Simulation summary

r²SCAN run on rhombohedral CaLa₂TiO₆ [R3, no. 146] (remark: doubtful) finished: lowest zone-center optical phonon frequency (negative if imaginary) = 51.84 cm-1, average high-frequency dielectric constant = 4.741, orientationally averaged refractive index in the long-wavelength limit = 2.178, ne − no = -0.054
MACE-MPA-0 (machine-learned potential) run on Rh5Sn [R32] finished: lowest zone-center optical phonon frequency (negative if imaginary) = 88.66 cm-1
DFT-LDA run on rock-salt CdS [Fm-3m] (remark: without LO-TO splitting) finished: highest phonon wavenumber at q = 0 (without LO–TO splitting) = 145 cm-1 [experimental value: CdS (F-43m): highest zone-centre phonon = 246 cm⁻¹ (film, 4.1 nm, 100 K, in situ resonant Raman)]
optB88-vdW run on AlLa2Y [P4/mmm] finished: ΔEf = -0.10 eV per atom
HSE run on orthorhombic ZrPtZn [Cmcm, no. 63] finished: density of states within about 0.2 eV of the Fermi energy = 0.306 states/eV per atom, GH = 49.13 GPa, Young's modulus E in the Hill approximation = 133.7 GPa, ν (Hill average) = 0.361, longitudinal wave velocity of the polycrystalline aggregate = 4.494 km s⁻¹, S-wave velocity of the polycrystalline material = 2.097 km s⁻¹
r²SCAN run on monoclinic MgBeCd₄Se₂Te₄ [C2, no. 5] finished: directionally averaged hole effective mass (harmonic mean) = 0.292 m0, GH = 17.07 GPa, Young's modulus E in the Hill approximation = 45.55 GPa, maximum zone-centre phonon frequency ω_max of the modelled cell = 406.8 cm-1, energy of mixing ΔE_mix (reference states: BeCd₂SeTe₂ and MgCd₂SeTe₂, both in space group Imm2) = -9.937 meV atom⁻¹, ν (Hill average) = 0.334
MN15 run on tetragonal BeO [P4₂/mnm, no. 136], uniaxially strained by +1% along [110] finished: V/N = 7.2 Å^3/atom [experimental value: unstrained BeO (P42/mnm): volume = 6.97 Å³/atom (diffraction)]
r²SCAN run on monoclinic BaSb₂O₆ [C2/m, no. 12] (remark: doubtful) finished: directionally averaged hole effective mass (harmonic mean) = 2.662 m0